RaBrCl(100) surface (Pnma, No. 62)
functional: r2SCAN+rVV10
surface energy per unit area: 0.38 J/m2

PtRh₃LaB(10-12) surface (P6/mmm, No. 191)
functional: r²SCAN
work function Φ: 4.12 eV

Ga₄Ti₂Zr (I4/mmm, No. 139)
functional: r²SCAN
r2SCAN logarithmically averaged phonon energy ħω_log: 15.9 meV
London magnetic penetration depth of the defect-free crystal from r2SCAN: 60 nm
clean-limit coherence length (r2SCAN): 677 nm
r2SCAN-calculated λ × mean-squared phonon energy: 180 meV²

ThAl2 (Fd-3m)
functional: r²SCAN
formation enthalpy: -0.44 eV per atom
measured: ThAl2 (P6/mmm): formation enthalpy = -140 kJ/mol (298 K, direct synthesis calorimetry)

ScSeS (P-1, No. 2)
functional: G₀W₀@r2SCAN (with r2SCAN's spin-orbit coupling added)
computed Eg^dir (G0W0+SOC): 1.98 eV
computed offset of the smallest direct gap above the band gap in G0W0 with SOC: 0.04 eV

NiTa₃B₃(130) surface (Cmcm, No. 63), spin-restricted
functional: r²SCAN
surface energy per unit area: 3.30 J/m2

ZrCrCuSe₄(001) surface (P4₁22, No. 91)
functional: r²SCAN
surface energy per unit area: 0.52 J/m2

half-Heusler IrZrAs
functional: HSE
computed Eg: 1.06 eV

Nb₆NaSe₈(110) surface (I-42m, No. 121)
functional: r²SCAN
remark: perhaps lowered by a distortion
surface energy per unit area: 0.38 J/m2

HfVI6 (R3)
functional: r2SCAN+U
atomic volume: 39.5 Å³/atom

Rh₄Fe₃Ge (P4/mmm, No. 123)
functional: r²SCAN
modulus of elasticity in shear: 87 GPa
Young's modulus (Y): 229 GPa

Ir₅Mn₃ (Cmmm, No. 65)
functional: r2SCAN+DMFT at 600 K with a fixed double counting, paramagnetic
computed paramagnetic-phase band gap from dynamical mean-field theory: 0.0 eV
maximum DMFT instantaneous local moment √⟨m_z²⟩: 3.07 μB
largest dynamically screened local magnetic moment along a single axis in the paramagnetic phase (DMFT): 2.60 μB

Ba₇HfB₆O₁₈ (R-3, No. 148)
functional: r²SCAN
theoretical density: 5.14 g/cm³
energy relative to competing phases: -16 meV/atom
cohesive energy: 6.50 eV per atom

L10 iron palladium(101) surface (P4/mmm, No. 123)
functional: r²SCAN
work function Φ: 4.61 eV

Hf₈C₃N₄ (C2/m, No. 12)
functional: r²SCAN
magnetization M: 0.00 μB per atom

Dy6Mn23 (Fm-3m)
functional: r²SCAN
bulk elastic modulus: 68 GPa

Al₂ZnMo (I4/mmm, No. 139)
functional: r²SCAN
theoretical density: 6.11 g/cm³
energy relative to competing phases: -20 meV/atom
cohesive energy: 3.87 eV per atom
density of states at the Fermi level: 0.07 per eV per atom

InGeSe₃ (P-31m, No. 162)
functional: G₀W₀@HSE06
minimum direct G0W0 band gap (HSE06 starting point): 2.14 eV
minimum direct gap minus fundamental gap (G0W0 on HSE06): 0.42 eV

Ir₃Fe (Pm-3m, No. 221), u: 6.8, j: 0.88, double counting: fixed, bands: r2scan, kelvin: 600
functional: r2SCAN+DMFT at 600 K with U = 6.8 eV, J = 0.88 eV and a fixed double counting, paramagnetic
computed paramagnetic-phase band gap from dynamical mean-field theory: 0.0 eV
mass renormalisation factor within DMFT: 1.43
DMFT Sommerfeld coefficient per mole of formula units: 13.7 mJ/(mol K²)
largest dynamically screened local magnetic moment along a single axis in the paramagnetic phase (DMFT): 0.83 μB
maximum DMFT instantaneous local moment √⟨m_z²⟩: 2.07 μB

ordered CdTe₀.₂Se₀.₈ (P3m1, No. 156)
functional: r2SCAN+rVV10
modulus of elasticity in shear: 14 GPa
Young's modulus (Y): 38 GPa

Fe₃Zr₂Si(11-22) surface (P6₃/mmc, No. 194)
functional: r²SCAN
surface energy per unit area: 2.32 J/m2

In₄BaSe₇ (Pmn2₁, No. 31)
functional: HSE
formation enthalpy: -0.94 eV per atom

YSc2O4 (Cmcm), (130) surface
functional: r²SCAN
work function Φ: 2.64 eV

Ti3Pd5 (P4/mmm), (110) surface
functional: r²SCAN
surface energy per unit area: 1.66 J/m2